DFT results

PBE+U predicts that Co2CsF8Rb (space group P4/nmm) has an average volume per atom of 16.4 Å^3/atom.
DFT-LDA gives MoC (molybdenum monocarbide) (space group P63/mmc) (pressure: 10 GPa) an average volume per atom of 9.8 Å^3/atom.
PET-MAD-S 1.6 (machine-learned potential) predicts that titanium(IV) oxide-II (-1.5% isotropic strain within the (010) plane) has an average volume per atom of 10.1 Å^3/atom. Measurements on unstrained TiO2 (P42/mnm) find a volume of 10.38 Å³/atom (diffraction).
GGA-PBE predicts that ordered CdSe0.5Te0.5 (space group P3m1) has an average volume per atom of 33.0 Å^3/atom.
GGA-PBEsol gives Ru3PtNi3Ge4 (space group P3m1) an average volume per atom of 13.7 Å^3/atom.
GGA-PBEsol predicts that AsO6Pb2Ta (space group Amm2) has an average volume per atom of 14.6 Å^3/atom.
GGA-PBE gives PPt2 (space group P4/nmm) an average volume per atom of 15.8 Å^3/atom.
SevenNet-l3i5 (machine-learned potential) gives Al2GaInO6 (space group Cm) (-3% isotropic strain within the (100) plane) an average volume per atom of 10.9 Å^3/atom.
DFT-LDA predicts that ZnGeN2 (space group P21/c) (-1% uniaxial strain along [100]) has an average volume per atom of 11.5 Å^3/atom. Experiment gives unstrained ZnGeN2 (Pna21) a volume of 11.40 Å³/atom (diffraction).
GGA-PBEsol gives Ga3N6Sc2Y (space group Cm) an average volume per atom of 11.1 Å^3/atom.
GGA-PBE gives rock-salt InAs (space group Fm-3m) an average volume per atom of 23.7 Å^3/atom. When InAs (F-43m) is measured, the volume is 27.79 Å³/atom (diffraction).
GGA-PBEsol gives Zr5Al2C3 (space group R-3m) (+3% uniaxial strain along [11-20]) an average volume per atom of 16.5 Å^3/atom.
PET-MAD-S 1.6 (machine-learned potential) gives Au2Ge2Te5 (space group P3m1) (P3m1 ordering, 43% unlike pairs) an average volume per atom of 25.8 Å^3/atom.
GGA-PBEsol predicts that HfTiO4 (space group C2/m) (+1.2% biaxial strain in the (001) plane) has an average volume per atom of 12.7 Å^3/atom.
GGA-PBEsol gives Ruddlesden–Popper O7Sr3V2 ([001] axis strained uniaxially by +2%) an average volume per atom of 12.3 Å^3/atom.
GGA-PBEsol predicts that CHfNTi (space group Pm) ([001] axis strained uniaxially by +1.6%) has an average volume per atom of 10.9 Å^3/atom.